- C16H6S6 (No. 15), at 1 GPa: r2SCAN+D4 directionally averaged hole effective mass (harmonic mean) 1.136 m_e
- Ruddlesden-Popper Ba2SnO4 (I4/mmm), at 3 GPa: HSE06+BSE R(589 nm) 12.21 %, refractive index at a wavelength of 589 nm 2.074
- As2Ga2ORb2 (No. 12): DFT-r2SCAN (remark: doubtful) directionally averaged hole effective mass (harmonic mean) 0.404 m_e
- zinc-blende manganese telluride, -1.5% (111) biaxial strain: PBEsol+SOC DOS near E_F (about ±0.2 eV) 0.641 states/eV per atom, maximum site-projected spin moment 4.228 μ_B, largest orbital moment magnitude on any atom 0.033 μ_B; vs expt.: unstrained MnTe (NiAs type, P63/mmc): ordered moment 5 μB (for Mn)
- scheelite-type calcium molybdate, at 8 GPa: DFT-PBEsol mean atomic volume 11.8 A^3/atom; vs expt.: CaMoO4 (I41/a) at ambient pressure: volume 12.98 Å³/atom (diffraction)
- ordered NbS0.5Se0.5Te (No. 156), ordered P3m1 structure with 0% unlike-atom pairs: optPBE-vdW DOS near E_F (about ±0.4 eV) 0.770 states/eV per atom
- Ag3Ta5 (No. 12), +1.6% equibiaxial strain in (010), other strain components zero: DFT-PBEsol DOS near E_F (about ±0.2 eV) 0.867 states/eV per atom, ΔE vs. the undeformed cell 10.13 meV/atom, average in-plane stress (tensile positive) 5.997 GPa
- CoPtW2 (No. 47), keeping the W2IrPt lattice: DFT-r2SCAN average nearest-neighbor distance 2.655 Å, avg. NN distance at the Co site (12 neighbors) 2.750 Å
- C6H6S6 (No. 14): r2SCAN+D3(BJ) (remark: doubtful) directionally averaged hole effective mass (harmonic mean) 3.476 m_e
- YAlCl6 (C2), +1% biaxial strain in the (001) plane: HSE06+D3 effective mass of electrons 1.20 m_e
- Al2Ir2MnRuZr2 (No. 115): HSE03 total magnetic moment per atom 0.61 μB/atom
- Ba2S3Zn (No. 62), +1.6% equibiaxial strain in (001), other strain components zero: DFT-HSE06 calculated E_g^dir 2.953 eV, directionally averaged hole effective mass (harmonic mean) 0.780 m_e, ΔE vs. the undeformed cell 4.211 meV/atom, average in-plane stress (tensile positive) 1.530 GPa; vs expt.: unstrained Ba2S3Zn (Pnma): band gap 3.18 eV (powder, optical absorption spectrum)